Simulation summary

Compound, Symmetry, System, Functional, Average volume per atom [Å3/atom], measured
LaPtAlGe, "Cmcm, no. 63", -2% [010] uniaxial strain, DFT (PBEsol), 21, -
RhBiSe, "P2_13, no. 198", -, hybrid DFT (HSE06), 21, -
MgCdTe2, "P-4m2, no. 115", -, DFT (PBEsol), 34, -
RhSn2, "Cmce, no. 64", +2% [100] uniaxial strain, PET-MAD-S 1.6 (machine-learned potential), 21, unstrained RhSn2 (I4/mcm): volume 19.25 Å³/atom (diffraction)
GaAl2P3, Cc, -2% uniaxial strain along [100], SevenNet-0 (machine-learned potential), 21, -
CoNi4Ru2Al4, P3m1, -, PET-OMat-S (machine-learned potential), 13, -
TiPd, "P4/nmm, no. 129", -, DFT (PBEsol), 15, TiPd (Pm-3m): volume 16.08 Å³/atom (diffraction)
Fe5Co2Pt2Ni, "P4mm, no. 99", -, DFT (PBEsol), 12, -
BaYPb, "I4/mmm, no. 139", -, DFT (r2SCAN), 38, -
InB4NP4, R3m, -, DFT (r2SCAN), 13, -
Ti2Ta5, "R-3m, no. 166", -, MACE-MPA-0 (machine-learned potential), 18, -
V2CrMo3Mn6, "I4mm, no. 107", P = 6 GPa, DFT (PBEsol), 12, -
Ce2PdIn8, P4/mmm, at 1 GPa, PET-OMat-S (machine-learned potential), 25, -
TiSnPtTe6, Cm, -2.4% biaxial strain in the (010) plane, r2SCAN+rVV10, 28, -
SiGe3N4O2, "P1, no. 1", +3% biaxial strain parallel to (001), SevenNet-0 (machine-learned potential), 14, -
ZrSnO4, "Pmm2, no. 25", -, MACE-MPA-0+D3(BJ) (machine-learned potential), 13, -
D022 VPt3, I4/mmm, -2% uniaxial strain along [001], SevenNet-0 (machine-learned potential), 15, unstrained VPt3 (I4/mmm): volume 14.36 Å³/atom (diffraction)
Bi2VAsO8, "I-4, no. 82", -, SCAN, 13, -
ilmenite-type zinc metagermanate, -, -2.25% biaxial strain parallel to (11-20), DFT (PBEsol), 10, -
Ni2In-type calcium hydride, "P6_3/mmc, no. 194", relaxed from Cmcm, DFT (PBEsol), 11, CaH2 (Pnma): volume 11.98 Å³/atom (diffraction)
Cd4ZnHgSe5Te, "Cm, no. 8", -3% [001] uniaxial strain, Stillinger-Weber (force field), 27, -
Ru5Ni2Ge4, "P3m1, no. 156", -, DFT (r2SCAN), 14, -
Sr4CuAuAs2, "P4/mmm, no. 123", "P4/mmm ordering, 33% unlike pairs", DFT (r2SCAN), 28, -
CoIn2, "Fddd, no. 70", -, DFT (r2SCAN), 18, volume 18.46 Å³/atom (diffraction)
NbRuFeIn, F-43m, -1.5% biaxial strain in the (001) plane, DFT (r2SCAN), 15, -
naphthalene, "P2_1/c, no. 14", -, PET-MAD-S 1.6+D3(BJ) (machine-learned potential), 9, "volume 9.51 Å³/atom (293 K, diffraction)"
AgPS3, "Immm, no. 71", -, DFT (r2SCAN), 24, AgPS3 (C2/m): volume 21.13 Å³/atom (diffraction)
SrTa4O11, P6322, at 16 GPa, hybrid DFT (HSE06), 12, "SrTa4O11 (P6322) at ambient pressure: volume 13.05 Å³/atom (295 K, diffraction)"
Ge3Sc2Se3Te3, "R3m, no. 160", +1.2% biaxial strain parallel to (0001), rev-vdW-DF2, 27, -
Ce2TiO6, "P-3m1, no. 164", -, MACE-MPA-0 (machine-learned potential), 12, -
MgCo2BiO6, "R3, no. 146", -, DFT (r2SCAN), 10, -
cadmium sulphide, "R3m, no. 160", -, DFT (r2SCAN), 25, CdS (F-43m): volume 24.81 Å³/atom (diffraction)